Within GLLB-SC, CB₄Cl₆O (space group R3m) (at p = 1 GPa) is found to have a mean electron mass of 3.59 electron masses.
FePt₄Zn (space group P4/mmm) was studied in r2SCAN, where its density of states within about 0.2 eV of the Fermi level equals 0.525 states/eV per atom, its spin polarisation near the Fermi level equals -32.91 %, its shear modulus (Hill average) equals 73.90 GPa, its Young's modulus (Hill average) equals 199.8 GPa, its elastic constant C11 equals 359.3 GPa and its elastic constant C12 equals 126.4 GPa.
Within MACE-MPA-0 (machine-learned potential), CoAu₂AgIn (space group P3m1) is found to have a bulk modulus of 90 GPa.
Within r2SCAN-L, FeCo₂PtN (space group P4/mmm) is found to have a density of states within about 0.2 eV of the Fermi level of 0.624 states/eV per atom, a spin polarisation near the Fermi level of -61.26 % and a largest spin moment on one atom of 2.730 μB.
Within HSE06, SrMnCl4 (space group P2/m) (spins up-up-down) is found to have a net moment of 0.28 μB per atom.
Within HSE06, PtAgCu2Al6 (space group P3m1) is found to have a volume of 15.9 Å³ per atom.
TiRuBr₆ (space group P3̄1m) ((0001) plane strained biaxially by +0.5%) was studied in rev-vdW-DF2, where its calculated band gap equals 0.60 eV.
LaPtSbO₆ (space group P312) was studied in SevenNet-0 (machine-learned potential), where its volume equals 14.4 Å³ per atom.
PtCo₄Pd (space group P3m1) was studied in PET-OMat-S (machine-learned potential) (remark: without LO-TO splitting), where its top optical phonon equals 281 cm⁻¹.
Within r2SCAN, ordered Hg₀.₈Zn₀.₂Se₀.₄Te₀.₆ (space group R3m) is found to have a volume of 31.7 Å³ per atom.
Within r2SCAN, WCrNi (space group Imma) (+2% equibiaxial strain in (010), other strain components zero) (remark: doubtful) is found to have an energy relative to the unstrained cell of 19.05 meV/atom.
BaEuCu₂Se₂F₂ (space group P4mm) ((001) plane strained biaxially by +1%) was studied in PET-OMat-S (machine-learned potential), where its energy relative to the unstrained cell equals 1.065 meV/atom and its mean in-plane stress, positive in tension equals 0.826 GPa.
CaCuO2 (space group P21/m) (at 6 GPa) was studied in OFR2, where its density of states within about 0.2 eV of the Fermi level equals 0.237 states/eV per atom.
Within LDA, FeCo2Ni9 (space group P4/mmm) (at 4 GPa) is found to have a density of states within about 0.4 eV of the Fermi level of 1.242 states/eV per atom, a spin polarisation near the Fermi level of -63.15 %, a largest spin moment on one atom of 2.663 μB, a magnetocrystalline anisotropy (positive for an easy axis) of -0.019 meV/atom, a magnetocrystalline anisotropy per volume (positive for an easy axis) of -0.310 MJ/m³ and an orbital moment of the most magnetic element of 0.057 μB.
Within PBEsol+D3(BJ), In3Al5Sb7As (space group R3m) (remark: doubtful: it includes the strain energy of another functional's geometry) is found to have an energy of formation of -0.03 eV per atom.
Ti4AlC2S (space group P-6m2) was studied in r2SCAN+rVV10 (remark: doubtful: it includes the strain energy of another functional's geometry), where its energy of formation equals -1.15 eV per atom.
InS (space group Pnnm) was studied in HSE06, where its lattice constant a equals 4.885 Å, its lattice constant b equals 10.55 Å, its lattice constant c equals 3.952 Å, its density equals 4.791 g/cm³, its mean distance to the nearest neighbour equals 2.516 Å and its shortest distance from In to its first shell of neighbours equals 2.516 Å. As measured, it has a = 4.443, b = 10.642, c = 3.94 Å (diffraction, on the paper's own axes) and a density of 5.18 g/cm³.
inverse perovskite La₃InN (+4.5% equibiaxial strain in (001), other strain components zero) was studied in PBEsol, where its lowest optical phonon at the zone centre (negative if imaginary) equals 69.07 cm⁻¹.
hcp magnesium (space group P6₃/mmc) ((0001) plane strained biaxially by +1%) was studied in r2SCAN (remark: doubtful: the k-mesh, or the interpolation on it, may be too coarse), where its lattice constant c equals 5.122 Å, its density equals 1.774 g/cm³, its mean distance to the nearest neighbour equals 3.159 Å, its shortest distance from Mg to its first shell of neighbours equals 3.159 Å and its strain normal to the (0001) plane equals -0.510 %. As measured, unstrained Mg (hcp, P63/mmc) has a = 3.209, c = 5.211 Å (298 K). As measured, unstrained Mg (hexagonal, P63/mmc) has a density of 1.75 g/cm³ (293 K).
Within N12, Zr₂V₂Si₃ (space group C2/m) is found to have a density of states within about 0.2 eV of the Fermi level of 0.595 states/eV per atom.
Within GFN1-xTB (tight binding), TiPt₄S₃Se₇ (space group P3m1) (remark: doubtful: it relaxed to a cell whose proportions differ from the given one's by over 8%) is found to have a calculated band gap of 0.00 eV.
gallium(III) sulfide (Ga₂S₃) (space group R3̄m) was studied in HSE06+D3(BJ), where its calculated smallest direct gap equals 1.447 eV. When Ga2S3 (α, monoclinic, Cc) is measured, the optical gap is 3.44 eV.
Within vdW-DF-cx, Ag4PtCu3 (space group C2/m) is found to have a density of states within about 0.2 eV of the Fermi level of 0.260 states/eV per atom.
Within PBEsol, NaCl-type cadmium telluride ((110) plane strained biaxially by -0.75%) is found to have a density of states within about 0.2 eV of the Fermi level of 0.463 states/eV per atom, a mean Fermi velocity of 5.921 10⁵ m/s, an energy relative to the unstrained cell of 0.954 meV/atom and a mean in-plane stress, positive in tension of -0.645 GPa.